Computed values

Hg8 Se12 V1 Zn3 (space group #1); r2SCAN+rVV10; D_calc: 7.23 g/cc; energy relative to competing phases: 71 meV atom⁻¹; cohesion energy: 2.42 eV/atom; DOS at EF: 0.07 per eV per atom
LiC5O4NH8 (space group #1); r2SCAN+D4; magnetic moment per atom: 0.0 μB/atom
Ca24 Mg7 O32 Sn1 (space group #69); r2SCAN0; calculated band-gap energy: 4.0 eV
B1 N3 Zr4 (space group #221), non-spin-polarized; DFT (r2SCAN); D_calc: 6.87 g/cc; cohesion energy: 7.08 eV/atom; DOS at EF: 0.297 per eV per atom
Ni1 Pt3 Si4 (space group #11), Li_i defect; DFT (r2SCAN) (remark: with one Ni atom pushed out of its site, with the framework broken); single-atom lithium binding energy in the host: -0.69 eV
tetragonal perovskite strontium hafnate; hybrid DFT (HSE06); calculated min. direct gap: 5.78 eV [measured: SrHfO3 (Pnma): band gap 6.1 eV (film, spectroscopic ellipsometry)]
Ga1 Se1 Y2 (space group #194); r2SCAN+rVV10; mean atomic volume: 25 Å3/atom
GaSb24As7S48 (space group Cm); r2SCAN+rVV10; mean atomic volume: 24 Å3/atom
Ge1 Mg1 Pr1 (space group #129), (110) slab; DFT (r2SCAN); E_surf: 1.0 J/m^2
In1 Ir2 O6 (space group #11), Mn_i defect; DFT (r2SCAN); relaxation volume of one Mn interstitial: 16.2 Å^3; M_tot(host cell + one Mn atom) − M_tot(host cell): 2.91 Bohr magnetons
Ag2 Be1 S4 Sn1 (space group #82); DFT (r2SCAN); D_calc: 4.61 g/cc; energy relative to competing phases: 2 meV atom⁻¹; cohesion energy: 3.61 eV/atom
Bi1 Lu5 Pd2 (space group #140); DFT (r2SCAN); bulk modulus B: 73 GPa
Bi15GaZr16O56 (space group R-3m); DFT (r2SCAN); mean atomic volume: 14 Å3/atom
I1 La1 Rh1 (space group #164), (0001) slab; r2SCAN+rVV10; E_surf: 0.1 J/m^2
N8 Sc3 Ti5 (space group #166), (01-12) slab; RPA, on RPBE's structures; ΔE_ads of CO at the RPA level: -0.33 eV
As2 Ba1 Ga2 O7 (space group #155); hybrid DFT (HSE06); calculated min. direct gap: 5.54 eV; D_calc: 4.28 g/cc; energy relative to competing phases: -28 meV atom⁻¹